DFT-HSE06 run on MnI2 [Pnnm] finished: enthalpy of formation = -0.88 eV per atom; vs expt.: MnI2 (P-3m1): formation enthalpy = -59.3 kcal/mol (298 K)
DFT-r2SCAN run on Na4Ni3FeO8 [C2/m, no. 12] finished: maximum local magnetic moment = 3.07 μB, μ_0M_s = 0.00 T, ferromagnetic stabilization energy relative to the lowest competing magnetic order = -37 meV per magnetic atom
DFT-PBE run on NbCl4 [Immm] finished: average volume per atom = 31.7 Å³ per atom; vs expt.: NbCl4 (C2/m): volume = 24.57 Å³/atom (diffraction)
DFT-r2SCAN run on NdPS4 [I4_1/acd, no. 142] finished: average volume per atom = 24.3 Å³ per atom; vs expt.: volume = 23.57 Å³/atom (diffraction)
DFT-r2SCAN run on Sr2Sb2O2Se3 [C2/m, no. 12] finished: average volume per atom = 24.0 Å³ per atom; vs expt.: Sr2Sb2O2Se3 (P21/c): volume = 24.05 Å³/atom (295 K, diffraction)
DFT-r2SCAN run on double perovskite LiBa2IO6 finished: average volume per atom = 13.7 Å³ per atom
DFT-r2SCAN run on Ta3O7F [Cmm2, no. 35] finished: r2SCAN high-frequency relative permittivity = 5.04
r2SCAN+rVV10 run on Cu(IO3)3 [P6_3, no. 173] finished: mass per unit volume = 5.36 g/cm3, ΔE vs. competing phases = 25 meV/atom, cohesive energy = 3.00 eV per atom
DFT-r2SCAN run on Sr2CuO2F2 [I4/mmm, no. 139] finished: average volume per atom = 14.3 Å³ per atom
r2SCAN+rVV10 run on Tl2Ag2ZrS4 [C222] finished: mass per unit volume = 6.09 g/cm3, ΔE vs. competing phases = 74 meV/atom, cohesive energy = 4.01 eV per atom
r2SCAN+U run on CoSiF8 [P-43m, no. 215] finished: average volume per atom = 15.9 Å³ per atom
DFT-PBE run on ReP [P213] finished: average volume per atom = 14.4 Å³ per atom